Calculated properties

## rhombohedral Ba3Bi4O9 (R32)
hybrid DFT (HSE06) results
calculated Eg (direct): 2.433 eV

## rhombohedral Ti2NbCo6Ni3 (R3m), +1% (11-20) biaxial strain, out-of-plane dimension fixed
hybrid DFT (HSE06) results
energy relative to the unstrained structure: 3.880 meV atom⁻¹
avg. in-plane stress (+ = tension): 5.363 GPa

## Ir4Co5Ni (P-6m2)
LDA (VWN) results
total magnetic moment per atom: 0.88 μ_B/atom

## cubic TiIrCuIn (F-43m)
WC results
formation energy per atom: -0.35 eV per atom

## trigonal Hf3ZrSb2As2 (P-3m1), (10-10) in-plane biaxial strain of +1.5%
DFT-PBEsol results
remark: doubtful: the average over energy may be far from the value at the Fermi level itself, and can even change the other way
N(E) within ~0.4 eV of EF: 0.273 states/eV per atom

## tetragonal TiW2Mn (P4/nmm), (001) in-plane biaxial strain of +1.2%
DFT (r2SCAN) results
optical reflectance for 589 nm light: 56.50 %
optical constant n at 589 nm: 4.109
optical extinction coefficient at a wavelength of 589 nm: 3.418
optical constant n at 193 nm: 1.222
optical extinction coefficient at a wavelength of 193 nm: 3.026

## SrCo2Ga2 (Fddd)
hybrid DFT (HSE06) results
remark: doubtful: the gap is so narrow that the bands may be inverted
harmonic average of the effective mass of holes over crystal directions: 0.204 mₑ

## monoclinic Na4K2I5Cl (C2/m), sheared by +2.4% between the [010] and [001] axes
WC results
harmonic average of the effective mass of holes over crystal directions: 0.965 mₑ

## orthorhombic Y3NbO7 (Pnma)
DFT-PBEsol results
formation energy per atom: -3.42 eV per atom

## orthorhombic SrCu2O3 (Pmmn), (010) in-plane biaxial strain of +0.8%
PET-MAD-S 1.6 (machine-learned potential) results
energy relative to the unstrained structure: 0.857 meV atom⁻¹
avg. in-plane stress (+ = tension): 1.302 GPa

## rhombohedral B2AsSb (R3m)
rSCAN results
calculated Eg (direct): 1.291 eV

## tetragonal MgSc2TiO (P4/mmm)
hybrid DFT (HSE06) results
calculated energy band gap: 0.00 eV

## Sb2SnTeSe4 (P1)
DFT-PBEsol results
remark: doubtful: the k-points may have missed a band edge, or a crossing of bands
electron effective mass: 0.76 mₑ

## B2 NiMn, +2% axial strain in the [001] direction
PET-OMat-S (machine-learned potential) results
volume: 12.4 Å3/atom
expt.: unstrained NiMn (Pm-3m): volume 13.23 Å³/atom (diffraction)

## Ca2BiSbO6 (R-3)
MACE-MPA-0 (machine-learned potential) results
bulk modulus B: 120 GPa

## wurtzite InSb (P63mc)
OFR2 results
formation energy per atom: -0.17 eV per atom
expt.: InSb (cubic, F-43m): formation enthalpy -30.5 kJ/mol (298 K)

## rhombohedral MgPb3Se2Te2 (R3m)
hybrid DFT (HSE06) results
volume: 29.7 Å3/atom

## hexagonal CoCu7 (P-6m2)
OFR2 results
calculated energy band gap: 0.00 eV

## monoclinic C10H6Tl2F4N4 (C2/m), 4 GPa
HSE06+D3(BJ) results
calculated energy band gap: 2.95 eV

## hexagonal Zr2SiC (P6_3/mmc)
vdW-DF3-opt1 results
formation energy per atom: -0.86 eV per atom

## Cs2Pt4SeS5 (Cm)
hybrid DFT (HSE06) results
remark: doubtful: two programs disagree under PBEsol
harmonic average of the effective mass of holes over crystal directions: 1.691 mₑ

## monoclinic VNbO4 (P2_1/m), sheared by +2.25% between the [001] and [100] axes
PET-OMat-S (machine-learned potential) results
energy relative to the unstrained structure: 0.441 meV atom⁻¹
tangential stress: 0.354 GPa

## orthorhombic HfGe2SiO8 (Immm)
DFT (r2SCAN) results
volume: 9.8 Å3/atom

## tetragonal SrBaZr2O6 (P4/mmm)
DFT (r2SCAN) results
mass per unit volume: 5.730 g/cm3
nearest-neighbor distance averaged over all atoms: 2.253 Å
lattice parameter a: 4.178 Å
lattice parameter c: 8.356 Å
Zr-site bond length averaged over the 6 nearest neighbours: 2.089 Å